DFT results

Bi2 Mg3 N8 Sb2 Zn1 (space group P1, no. 1) by DFT-r2SCAN => volume 15.0 Å³ per atom
Ca4 Pb1 Te5 (space group I4/mmm, no. 139) by DFT-r2SCAN => volume 33.1 Å³ per atom
Cu2 Se2 Sr1 (space group P-3m1, no. 164) by MACE-MPA-0 (machine-learned potential) => volume 21.5 Å³ per atom
Hf2Pt9In (space group P4/mmm) by DFT-r2SCAN => volume 16.1 Å³ per atom
Mg4 Se1 Sn1 Te4 (space group Cm, no. 8) by DFT-r2SCAN => volume 33.9 Å³ per atom
Bi1 C2 Sb3 Y8 (space group Amm2, no. 38) by DFT-HSE06 => volume 25.8 Å³ per atom
Ag7 Hg1 Sc2 Y2 (space group P1, no. 1) by PET-OMat-S (machine-learned potential) => volume 20.7 Å³ per atom
Al1 Ga1 In1 Te3 (space group Cm, no. 8) by HSE06+D3 => volume 32.9 Å³ per atom
H4 Se1 Sr4 Te1 (space group P2/m, no. 10) by DFT-r2SCAN => volume 21.6 Å³ per atom
Cu1 Mn1 Zn2 (space group Pmmm, no. 47) by DFT-PBEsol => volume 12.5 Å³ per atom
Ir8 Ru1 (space group I4/mmm, no. 139) by SevenNet-0 (machine-learned potential) => volume 14.5 Å³ per atom
In1 Pd1 (space group P2_13, no. 198) by CHGNet 0.3.0 (machine-learned potential) => volume 18.5 Å³ per atom
In3 Mg2 (space group R-3m, no. 166) by PET-MAD-S 1.6 (machine-learned potential) => volume 23.4 Å³ per atom
Pd2NiSi4 (space group C2/m) by DFT-PBEsol => volume 14.6 Å³ per atom
Cd3 S3 Te2 Zn2 (space group I-4m2, no. 119) by PET-OMat-S+D3(BJ) (machine-learned potential) => volume 26.3 Å³ per atom
Mo2 Nb2 Si10 Ta1 (space group Fmmm, no. 69) by MACE-MPA-0 (machine-learned potential) => volume 14.0 Å³ per atom
Cd1 Hg4 S5 (space group Cm, no. 8) by DFT-HSE06 => volume 25.9 Å³ per atom
Li1 O4 P1 Zn1 (space group I-4, no. 82) by MACE-MPA-0 (machine-learned potential) => volume 12.5 Å³ per atom [measured: Li1 O4 P1 Zn1 (Cc): volume 11.97 Å³/atom (diffraction)]
As5 Bi1 Y6 (space group C2/m, no. 12) by DFT-PBEsol => volume 24.8 Å³ per atom
Ca2Au2Zn (space group P4/mbm) by DFT-PBEsol => volume 22.6 Å³ per atom
In1 Mo1 O4 (space group P2_1/c, no. 14) by DFT-PBEsol (remark: doubtful) => volume 12.0 Å³ per atom
Cd5 Hg1 Mg2 S8 (space group Fmm2, no. 42) by DFT-r2SCAN => volume 24.8 Å³ per atom
Li1 Rb1 Se2 Zn1 (space group I-4m2, no. 119) by vdW-DF-C09 => volume 23.5 Å³ per atom
Au1 Bi6 Ni2 Pt1 (space group Pm, no. 6) by MACE-MPA-0 (machine-learned potential) => volume 24.8 Å³ per atom
CaY3In8 (space group R3m) by DFT-PBEsol => volume 24.7 Å³ per atom
K2 Pd3 Te4 (space group Fmmm, no. 69) by DFT-r2SCAN => volume 30.5 Å³ per atom
Ge4 Ni1 Pt2 (space group R-3m, no. 166) by MACE-MPA-0 (machine-learned potential) => volume 16.9 Å³ per atom
BaMg2N2O8 (space group P-3) by DFT-PBEsol => volume 13.3 Å³ per atom
Ba2 Co3 O5 (space group Immm, no. 71) by PET-OMat-S (machine-learned potential) => volume 14.6 Å³ per atom
S2 Sn1 Sr1 (space group Pmn2_1, no. 31) by DFT-PBEsol => volume 25.5 Å³ per atom
TiAl5 (space group C2/m) by MACE-MPA-0 (machine-learned potential) => volume 16.1 Å³ per atom
Ge3 Ni2 Pd4 Si5 (space group Cm, no. 8) by DFT-PBEsol => volume 15.0 Å³ per atom